DFT results

| Crystal | Symmetry | Case | measured | Method | Remark | Result |
|---|---|---|---|---|---|---|
| Ga₂AlNSb₂ | I-4m2 | +2% (110) biaxial strain | - | LDA | - | density of states within about 0.2 eV of the Fermi level 0.358 states/eV per atom |
| hcp cobalt | - | - | ordered moment = 1.71 μB (powder, for Co) | vdW-DF | - | density of states within about 0.2 eV of the Fermi level 0.942 states/eV per atom; spin polarisation near the Fermi level -68.25 %; largest spin moment on one atom 1.608 μB |
| BaAl₂TiO₆ | P4/mmm | - | - | AM05 | doubtful: it includes the strain energy of another functional's geometry | formation energy -2.73 eV/atom |
| Zr2Si3C3Sn2 | P3m1 | at 6 GPa | - | PBEsol | - | theoretical band gap 0.00 eV |
| InScO₃ | P6₃/mmc | lattice parameters set to InGaO₃ values | - | PBEsol | - | lowest optical phonon at the zone centre (negative if imaginary) 69.30 cm⁻¹ |
| HfNiSi | F-43m | - | - | HSE06 | - | theoretical smallest direct gap 1.604 eV |
| Al₆P₃As₂Sb | C2 | under +2.4% shear between [010] and [001] | - | PBE | - | hole mass (harmonic mean over directions) 0.279 m_e |
| rock-salt yttrium monoselenide | - | -1% (001) biaxial strain | unstrained YSe (Fm-3m): volume = 23.76 Å³/atom (diffraction) | PBEsol | - | volume 22.5 Å³/atom |
| GeSi₅C₅Sn | Pm | -1% (001) biaxial strain | - | PET-MAD-S 1.6 (machine-learned potential) | - | energy relative to the unstrained cell 3.008 meV/atom; mean in-plane stress, positive in tension -3.840 GPa |
| Pb₂TiRuO₆ | Pmm2 | lattice parameters set to Ba₂TiRuO₆ values | - | PBEsol | - | density of states within about 0.2 eV of the Fermi level 0.382 states/eV per atom |
| ScYN₂ | P4/mmm | - | - | PBEsol | - | shear modulus (Hill average) 141.3 GPa; Young's modulus (Hill average) 338.3 GPa; elastic constant C11 372.6 GPa; elastic constant C12 93.94 GPa; elastic constant C13 90.67 GPa; elastic constant C33 380.0 GPa |
| CsRbF₂ | P4/mmm | - | - | SevenNet-l3i5+D3(BJ) (machine-learned potential) | - | volume 22.2 Å³/atom |